Computed values

Task: estimate the PBEsol+DMFT result for cubic Na2Rh (#225) (under 4 GPa pressure).
Answer: theoretical electronic band gap 0.0 eV

Q: What does r2SCAN give for orthorhombic InAl4As3Sb2 (#44)?
A: The theoretical electronic band gap is 1.3 eV.

Q: What does BEEF-vdW give for tetragonal Cs2CaH2F2 (#139)?
A: The theoretical electronic band gap is 3.7 eV.

Q: What does PBE0 give for orthorhombic LaCuOS (#67)?
A: The theoretical electronic band gap is 3.1 eV.
Measurements on LaCuOS (P4/nmm) find a band gap of 3.1 eV.